First-principles data

## orthorhombic Ga<sub>2</sub>Mg<sub>3</sub>Rh [Immm, orthorhombic], (0 1 0) face, 8.8 Å thick
r2SCAN+SOC results
calculated E<sub>g</sub>: 0.00 eV

## triclinic As<sub>2</sub>CoMg<sub>2</sub>O<sub>8</sub> [P-1, triclinic]
HSEsol results
calculated E<sub>g</sub>: 3.93 eV

## Cu2InGaSe2Te2 [C2], (100) surface, 8.8 Å film
HSE06 results
calculated E<sub>g</sub>: 1.65 eV

## monoclinic BiLa<sub>6</sub>O<sub>6</sub>Sb [Cm, monoclinic]
r2SCAN results
calculated E<sub>g</sub>: 0.84 eV

## Ni6SnTe2 [I4mm]
r2SCAN results
calculated E<sub>g</sub>: 0.00 eV

## monoclinic I<sub>2</sub>Se<sub>2</sub>Zr [C2/m, monoclinic], isolated sheet, N = 2 layers
r2SCAN+D3(BJ) results
calculated E<sub>g</sub>: 1.53 eV

## CuInO3 [R3m]
HSE06 results
calculated E<sub>g</sub>: 0.00 eV

## orthorhombic As<sub>4</sub>IrRu<sub>3</sub>Sc<sub>2</sub> [C222, orthorhombic]
M11-L results
calculated E<sub>g</sub>: 0.00 eV

## monoclinic AsPtSb [P2<sub>1</sub>/c, monoclinic], (0 1 0) face, 9.4 Å thick
BEEF-vdW results
calculated E<sub>g</sub>: 0.00 eV

## trigonal CeLi<sub>2</sub>N<sub>2</sub> [P-3m1, trigonal], (10-11) face, 10.7 Å thick
r2SCAN results
calculated E<sub>g</sub>: 1.47 eV

## tetragonal Ni<sub>2</sub>P<sub>2</sub>Tb [I4/mmm, tetragonal], (1 0 0) face, 7.7 Å thick
HSE06 results
calculated E<sub>g</sub>: 0.00 eV

## CeY3Rh4P4 [C2]
SOGGA results
calculated E<sub>g</sub>: 0.00 eV

## BaSrPt2Al3 [Cm]
HSE06 results
calculated E<sub>g</sub>: 0.00 eV

## monoclinic H<sub>2</sub>LaO<sub>4</sub>Yb [Pm, monoclinic]
mBEEF results
remark: 4f levels left out
calculated E<sub>g</sub>: 4.70 eV

## tetragonal GeP [I4mm, tetragonal], (1 1 0) face, 5.0 Å thick
HSE06 results
calculated E<sub>g</sub>: 0.00 eV
experiment: bulk GeP (C2/m): band gap = 0.9 eV

## monoclinic S<sub>2</sub>SnSr [Cm, monoclinic], (0 1 0) face, 8.8 Å thick
GW (G0W0 from PBE) results
calculated E<sub>g</sub>: 1.91 eV

## orthorhombic InSn<sub>5</sub> [Cmmm, orthorhombic], (0 1 0) face, 14.4 Å thick
HSE06 results
calculated E<sub>g</sub>: 0.00 eV

## tetragonal NiPtW [I4mm, tetragonal], (1 0 0) face, 5.4 Å thick
r2SCAN results
calculated E<sub>g</sub>: 0.00 eV

## orthorhombic La<sub>2</sub>NiPtZn<sub>4</sub> [Amm2, orthorhombic]
r2SCAN results
calculated E<sub>g</sub>: 0.00 eV

## tetragonal Al<sub>2</sub>GeTe [I-42d, tetragonal], (1 1 0) face, 14.8 Å thick
PBEsol+D3 results
calculated E<sub>g</sub>: 0.42 eV

## orthorhombic GaLa<sub>2</sub>NiSi<sub>2</sub> [Imm2, orthorhombic]
HSE06 results
calculated E<sub>g</sub>: 0.00 eV

## tetragonal CoCuNi<sub>2</sub> [P4/mmm, tetragonal]
PBEsol+SOC results
calculated E<sub>g</sub>: 0.00 eV

## tetragonal Rh<sub>2</sub>YZn<sub>4</sub> [P4<sub>2</sub>/mnm, tetragonal], (1 0 0) face, 3.7 Å thick
HSE06 results
calculated E<sub>g</sub>: 0.00 eV

## tetragonal AlAu<sub>2</sub>GaZr<sub>2</sub> [P-4m2, tetragonal]
HSE06 results
calculated E<sub>g</sub>: 0.92 eV